{"formula": "Sr2RuS4", "sg": "No. 139", "case": "at 1 GPa", "xc": "PBEsol", "volume [Å³/atom]": 21.7}
{"formula": "Ti3C2As", "sg": "P63/mmc", "xc": "r2SCAN+D3(BJ)", "volume [Å³/atom]": 12.0}
{"formula": "BaSb", "sg": "No. 12", "xc": "vdW-DF-cx", "volume [Å³/atom]": 38.8}
{"formula": "CaLaPt2Ni6B2", "sg": "No. 191", "case": "-1% biaxial strain parallel to (0001)", "xc": "r2SCAN", "volume [Å³/atom]": 13.3}
{"formula": "Nb3Co4Ge2Si2", "sg": "No. 71", "xc": "PBEsol", "volume [Å³/atom]": 13.1}
{"formula": "La3Ga", "sg": "No. 123", "xc": "LDA", "volume [Å³/atom]": 28.4}
{"formula": "CdZn2HgSe4", "sg": "No. 82", "xc": "r2SCAN", "volume [Å³/atom]": 25.7}
{"formula": "Nb10Mo", "sg": "No. 12", "xc": "HSE06", "volume [Å³/atom]": 17.6}
{"formula": "SrCoAl2", "sg": "No. 11", "xc": "r2SCAN", "volume [Å³/atom]": 20.8}
{"formula": "Ti5Mo4Ni", "sg": "P4/mmm", "xc": "HSE06", "volume [Å³/atom]": 15.1}
{"formula": "B1 AmP", "experimental value": "volume 23.29 Å³/atom (diffraction)", "xc": "MS-B86bl", "volume [Å³/atom]": 22.9}
{"formula": "Sr5Se4Te", "sg": "No. 87", "xc": "PET-OMat-S (machine-learned potential)", "volume [Å³/atom]": 32.7}
{"formula": "rhombohedral AgBiSe2", "sg": "R-3m", "case": "at 1.5 GPa", "experimental value": "AgBiSe2 (R-3m) at ambient pressure: volume 24.77 Å³/atom (diffraction)", "xc": "PBEsol", "volume [Å³/atom]": 23.2}
{"formula": "Ti2V3Mo", "sg": "No. 166", "xc": "PBEsol", "volume [Å³/atom]": 14.9}
{"formula": "Hg5Cu3", "sg": "No. 123", "xc": "optB88-vdW", "volume [Å³/atom]": 19.3}
{"formula": "Cd2WMoN4", "sg": "No. 187", "xc": "PBEsol", "volume [Å³/atom]": 11.3}
{"formula": "Pt4MgGa5", "sg": "Cm", "case": "-1% uniaxial strain along [001]", "xc": "CHGNet 0.3.0 (machine-learned potential)", "volume [Å³/atom]": 17.2}
{"formula": "PSe2", "sg": "R-3m", "xc": "r2SCAN+D3(BJ)", "volume [Å³/atom]": 21.2}
{"formula": "CoRuAl", "sg": "No. 156", "xc": "HSE06", "remark": "doubtful", "volume [Å³/atom]": 13.6}
{"formula": "Rn", "sg": "No. 229", "xc": "rVV10", "volume [Å³/atom]": 59.8}
{"formula": "LaSc6InN8", "sg": "No. 12", "xc": "r2SCAN", "volume [Å³/atom]": 12.6}
{"formula": "Y3GaO6", "sg": "Cmc21", "case": "+2.4% uniaxial strain along [100]", "xc": "PET-MAD-S 1.6+D3(BJ) (machine-learned potential)", "volume [Å³/atom]": 13.3}
{"formula": "Sr4Zn8SnGeSi6", "sg": "No. 121", "case": "at 7.5 GPa", "xc": "r2SCAN", "volume [Å³/atom]": 18.2}
{"formula": "Zr5Cu3", "sg": "No. 123", "case": "+1.5% biaxial strain parallel to (001)", "xc": "PBEsol", "volume [Å³/atom]": 18.4}